Calculated properties

Calculations on MnGa2Se4 [I-4] with vdW-DF2 yield a mean atomic volume of 27.6 Å³/atom. Measurements on it find a volume of 24.76 Å³/atom (diffraction).
Calculations on VSCl [C2/m] with LDA yield a net magnetization of 0.00 μ_B/atom.
Calculations on Sr2Ca2SbBiO [I4mm] (+2% uniaxial strain along [001]) with PBEsol yield a strain energy of 2.292 meV per atom and a longitudinal stress in uniaxial tension (+) or compression (−) of 1.287 GPa.
With r2SCAN, we obtain for intermetallic In4Sn [C2/m] (+1.5% biaxial strain in the (001) plane) (remark: doubtful) a strain energy of 2.892 meV per atom.
Calculations on intermetallic SrBa2Zn2Ga2 [R-3m] with PBEsol yield an electron-phonon resistivity at 300 K of 99.6 μΩ cm.
Calculations on SnSSe [P2_1/m] with r²SCAN+rVV10 yield a mean atomic volume of 24.8 Å³/atom.
Calculations on intermetallic MnCuGa [P6_3/mmc] (+2.4% biaxial strain in the (11-20) plane) with r2SCAN yield an out-of-plane strain normal to (11-20) of -1.429 %.
Calculations on intermetallic NiCuZnAl [P4mm] with r2SCAN yield an electron-phonon resistivity at 300 K of 5.9 μΩ cm.
Calculations on intermetallic TaNb6Zn [Pm-3] with PBEsol (remark: doubtful) yield an EPC constant λ of 1.302 and a mean free path of electrons at 300 K of 1.370 nm.
Calculations on intermetallic Sr2Ag [Pnnm] (at 1 GPa) with HSE06 yield a wavenumber of the lowest-lying optical phonon at the Brillouin zone centre (negative if imaginary) of 37.98 cm⁻¹.
Calculations on stannite copper manganese tin selenide [I-42m] with r2SCAN yield an a of 5.764 angstrom, a c-axis lattice parameter of 11.41 angstrom, a ρ of 5.403 g/cm3, a mean distance to the closest neighbouring atom of 2.453 angstrom, a minimum first-shell coordination distance d_min of Cu of 2.416 angstrom and a longest Cu–X distance (X = first-shell neighbor) of 2.416 angstrom. Experiment gives it a = 5.764 Å (tetragonal) and a density of 5.42 g/cm³ (tetragonal, X-ray density).
With WC, we obtain for Sr3Ca3CoCu2Al3 [Cm] (remark: doubtful: it includes the strain energy of another functional's geometry) a mixing energy relative to SrCaCuAl and SrCaCoAl in the R3m structure of 0.171 meV per atom.
Calculations on Y2Sc2CSn2 [I4/mmm] with rVV10 yield an E_form of -0.81 eV per atom.
Calculations on B19 WIr (-2.25% biaxial strain in the (010) plane) with HSE12+SOC yield a density of electronic states g(E) within roughly 0.2 eV on either side of the Fermi level of 0.391 states/eV per atom, a mean Fermi velocity ⟨v_F⟩ of 6.717 10⁵ m/s, a strain energy of 37.59 meV per atom and a ⟨σ_∥⟩ (tension positive) of -19.30 GPa.
With vdW-DF-cx, we obtain for intermetallic Ta2FeZn3 [R-3m] (remark: not the ground state) a net magnetization of 0.00 μ_B/atom.
With HSE06, we obtain for magnesium selenide [R3m] a calculated minimum vertical band gap of 3.654 eV. Experiment gives MgSe (zinc blende, F-43m) a band gap of 4.05 eV (300 K).